* tetragonal cesium hexachloroplumbate(IV) (Cs2PbCl6) (I4/mmm, no. 139): GGA-PBEsol average volume per atom 31.3 Å³/atom; vs experiment: Cs2PbCl6 (Fm-3m): volume = 31.38 Å³/atom (diffraction)
* trigonal Hf2N6W3Zr (P3, no. 143): GGA-PBEsol average volume per atom 11.3 Å³/atom
* monoclinic ordered MgSn0.5Si0.5N2 (P2_1, no. 4): SevenNet-0 (machine-learned potential) average volume per atom 12.5 Å³/atom
* tetragonal ordered CdTe0.5S0.5 (P-4m2, no. 115): Stillinger-Weber (force field) average volume per atom 29.1 Å³/atom